Within LDA, In₃Rb [I4̄m2] (remark: doubtful: the gap is so narrow that the bands may be crossed or inverted) is found to have a calculated band gap of 0.04 eV.
Within PBEsol, In₂Ag₆Au₃ (100) [C2/m] (8.7 Å thick layer) is found to have a calculated band gap of 0.00 eV.
Within HSE06, the (10-10) surface of MnNi3Ga2 [P-3m1] (14.0 Å film) is found to have a calculated band gap of 0.00 eV.
CrAg₂O₂ (101̄0) [P3̄m1] (7.6 Å thick layer) was studied in HSE06, where its calculated band gap equals 0.00 eV.
Within HSE12, a sheet of PtSSe [C2/m] (1 layer) is found to have a calculated band gap of 2.38 eV.
Within r2SCAN, InY₂P [R3̄m] is found to have a calculated band gap of 0.00 eV.
FeTa (110) [Pm3̄m] (4.3 Å thick layer) was studied in HISS, where its calculated band gap equals 0.00 eV.
PdRh₂Ir₄Cr [P4̄m2] was studied in PBEsol, where its calculated band gap equals 0.00 eV.
Within PBEsol, AlGa₅PNAs₄ [Cm] is found to have a calculated band gap of 0.00 eV.
Within r2SCAN, rock salt YTe is found to have a calculated band gap of 0.00 eV. As measured, it has a band gap of 0 eV (a metal, no gap).
Nb₄SbSe₈ (001) [F4̄3m] (15.8 Å thick layer) was studied in r²SCAN+D3(BJ), where its calculated band gap equals 0.00 eV.
Within PBE0, NbTaO₅ [Pmc2₁] is found to have a calculated band gap of 4.85 eV.
Within HSE06, the (001) surface of LuAP (AlLuO₃) (10.2 Å thick layer) is found to have a calculated band gap of 4.95 eV.
A 2D slab of InGeS₃ [P3̄1m] (4L) was studied in HSE06+D3, where its calculated band gap equals 2.28 eV.
Within HSE06, SnPb₅SeS₅ [Pm] is found to have a calculated band gap of 0.50 eV.
NiIr₂O₆ (100) [P4₂/mnm] (8.9 Å thick layer) was studied in r2SCAN, where its calculated band gap equals 0.00 eV.
Within HSE06, CdCa₂AsSb [Cmc2₁] is found to have a calculated band gap of 1.33 eV.
RhMnSb (110) [F4̄3m] (4.2 Å thick layer) was studied in HSE06, where its calculated band gap equals 0.00 eV.
Within PBEsol, NiTiSc (101̄0) [P6̄2m] (3.6 Å thick layer) is found to have a calculated band gap of 0.00 eV.
Within r2SCAN, In₄AuTi₅ [P4/mmm] is found to have a calculated band gap of 0.00 eV.
Within HSE06, a (10-10) film of Sc3Pt2 (about 12 Å thick) is found to have a calculated band gap of 0.00 eV.
MgZn3O4 [I4/mmm] was studied in HISS, where its calculated band gap equals 4.19 eV. In the lab, Mg0.25Zn0.75O (alloy, wurtzite, P63mc) shows a band gap of 3.8 eV (film, 300 K, optical absorption).
Within LDA (VWN), Zn₄Ca₃ [Immm] is found to have a calculated band gap of 0.00 eV.
Within PBEsol+DMFT, the (100) surface of Cd4MnS4Se [I-4] (9.2 Å film) is found to have a calculated band gap of 1.63 eV.